DFT-HSE06 run on HfZrNiGa3 in R3m finished: DOS near EF (about ±0.4 eV) = 0.560 states/eV per atom, highest zone-center phonon frequency of the computed cell = 295.9 cm⁻¹, mixing energy relative to Hf2NiGa3 and Zr2NiGa3 in the R-3m structure = 0.752 meV per atom
MS2 run on Hf3MoIr2 in Cmmm (remark: doubtful: it includes the strain energy of another functional's geometry) finished: E_f = -0.7 eV per atom
DFT-PBEsol run on MgLa2Y in P4mm finished: lowest ω_opt(Γ) (< 0 if imaginary) = 66.37 cm⁻¹
DFT-PBEsol run on Sn2CGe in P3m1 finished: DOS near EF (about ±0.4 eV) = 0.217 states/eV per atom, Hill-averaged shear modulus GH = 33.59 GPa, polycrystalline Young's modulus (Hill) = 87.62 GPa, single-crystal elastic constant C11 = 111.0 GPa, single-crystal elastic constant C12 = 53.05 GPa, single-crystal elastic constant C13 = 47.44 GPa
DFT-PBEsol run on W2MnCr3 in Amm2 finished: DOS near EF (about ±0.2 eV) = 0.952 states/eV per atom, Hill-averaged shear modulus GH = 121.6 GPa, polycrystalline Young's modulus (Hill) = 320.4 GPa, ν (Hill average) = 0.317, longitudinal wave speed cL in a polycrystal = 5.987 km s⁻¹, S-wave velocity of the polycrystalline material = 3.098 km s⁻¹
AM05 run on FeRu2Al in R-3m (remark: doubtful: it includes the strain energy of another functional's geometry) finished: E_f = -0.2 eV per atom
LC-ωPBE run on ordered Cs0.25Rb0.25K0.5CdAs in C2/m, -1.2% [001] uniaxial strain finished: calculated bandgap energy = 5.3 eV
DFT-HSE06 run on InSb in Cmcm, +1.2% biaxial strain in the (010) plane finished: DOS near EF (about ±0.4 eV) = 0.322 states/eV per atom, strain energy Es = 1.847 meV per atom, direction-averaged in-plane stress σip (positive for tension) = 0.611 GPa
DFT-r2SCAN run on V2CSn MAX phase in P63/mmc finished: DOS near EF (about ±0.2 eV) = 0.682 states/eV per atom
SevenNet-l3i5 (machine-learned potential) run on Zr2SiSb3 in P-4m2 finished: lowest ω_opt(Γ) (< 0 if imaginary) = 50.35 cm⁻¹
DFT-r2SCAN run on Sr2CoZnO2Se2 in P3m1 (remark: not the ground state) finished: lowest ω_opt(Γ) (< 0 if imaginary) = 58.04 cm⁻¹
DFT-PBEsol run on Cd3Zn4S7 in R3m (remark: without LO-TO splitting) finished: highest phonon wavenumber at q = 0 (without LO–TO splitting) = 339 cm⁻¹
HSE06+D3 run on PSeCl in P3m1 finished: calculated minimum direct band gap = 1.662 eV
DFT-r2SCAN run on CuAgCdSiS2Te2 in C2 finished: E_f = -0.4 eV per atom
DFT-PBEsol run on Ga2AlB2Sb5 in Cm finished: E_f = 0.2 eV per atom
DFT-r2SCAN run on ordered MgSe0.5Te0.5 in I-42d, +2.4% biaxial (001) strain at constant perpendicular cell length finished: strain energy Es = 9.426 meV per atom, direction-averaged in-plane stress σip (positive for tension) = 2.013 GPa
vdW-DF-cx run on rutile TaO2 in P42/mnm finished: mean atomic volume = 12 Å3/atom; vs measured: TaO2 (I41/a): volume = 11.31 Å³/atom (diffraction)
PET-OMAD-S (machine-learned potential) run on AlLa in Pm-3m finished: mean atomic volume = 26 Å3/atom
r2SCAN+D3(BJ) run on gallium monotelluride (GaTe) in R-3m, -1.5% [11-20] uniaxial strain finished: mean atomic volume = 30 Å3/atom; vs measured: unstrained GaTe (C2/m): volume = 29.94 Å³/atom (diffraction)
r2SCAN-L run on AgIn in I41/amd finished: mean atomic volume = 21 Å3/atom
DFT-HSE06 run on NaAgCl2 in P-4m2 finished: calculated bandgap energy = 3.9 eV
DFT-PBEsol run on YAuS2 in P2/m finished: E_f = -1.3 eV per atom
DFT-PBEsol run on Ga6N5As in P31m finished: harmonic mean of the directional hole effective masses = 0.338 m0, Hill-averaged shear modulus GH = 86.55 GPa, polycrystalline Young's modulus (Hill) = 218.9 GPa, single-crystal elastic constant C11 = 277.3 GPa, single-crystal elastic constant C12 = 102.5 GPa
DFT-r2SCAN run on CrB-type nickel monoboride, +1.5% shear, axes [010] and [100] finished: DOS near EF (about ±0.2 eV) = 0.269 states/eV per atom, average vF = 4.814 10⁵ m/s, strain energy Es = 0.762 meV per atom, shear stress τ = 2.061 GPa
DFT-PBEsol run on PdPbBr6 in R-3m (remark: doubtful: the gap is so narrow that the bands may be crossed or inverted) finished: calculated bandgap energy = 0.1 eV
DFT (LDA) run on Cd3Zn3SeTe5 in P3m1 (remark: doubtful: the gap is so narrow that the bands may be inverted) finished: me* = 0.05 m0
B1WC run on Ag2HgGeTe4 in I-4, (001) biaxial strain, ε = -1.5% finished: calculated minimum direct band gap = 0.468 eV
DFT-PBEsol run on LuRu in Pm-3m finished: K0 = 141 GPa
GW (G0W0@HSE06) run on Cs2MgSnTe4 in I-42m finished: calculated bandgap energy = 2.6 eV
DFT-HSE06 run on B2Al2PSb2As in C2 finished: average distance from the B site to its 4 nearest neighbors = 2.227 Å
N12 run on strontium triarsenide (SrAs3) in C2/m finished: E_f = -0.5 eV per atom
rVV10+U run on ordered YAgZn0.5Hg0.5Ga2 in C222 finished: calculated bandgap energy = 0.0 eV